| Formula | Space group | lab value | Theory | Bulk modulus B0 [GPa] |
|---|---|---|---|---|
| Tl2GaGe3SiBO12 | I-4 | - | r²SCAN | 51 |
| zinc-blende MnTe | - | MnTe (F-43m): bulk modulus = 37 GPa (film, from Brillouin-scattering elastic constants) | r²SCAN | 40 |
| Rb3AsTe3 | C2/c, No. 15 | - | r²SCAN+rVV10 | 14 |
| Ga2GeO5 | P2/m, No. 10 | - | r²SCAN | 186 |
| Al2GeO5 | Pnma, No. 62 | - | r²SCAN | 162 |
| Cs2KCrF6 | Fm-3m | - | r²SCAN | 41 |
| VRe2B | Cmcm | - | r²SCAN | 335 |
| SrPd2Ge | R-3m, No. 166 | - | r²SCAN | 71 |
| CaY3Te3I2 | P3m1 | - | r²SCAN+rVV10 | 31 |
| CuCd2AlTe4 | I-42m | - | r²SCAN+rVV10 | 50 |
| Sc6N7 | P-3m1, No. 164 | - | r²SCAN | 202 |
| Li2MgGa | F-43m, No. 216 | - | r²SCAN | 37 |
| Cu2ZnTi2Ta2O12 | P1, No. 1 | - | r²SCAN+U | 163 |
| HfTi5N6 | C2/m, No. 12 | - | r²SCAN | 287 |
| LiSc3O | Pm-3m, No. 221 | - | r²SCAN | 79 |
| Cs3MoO4 | P-1 | - | r²SCAN+U | 33 |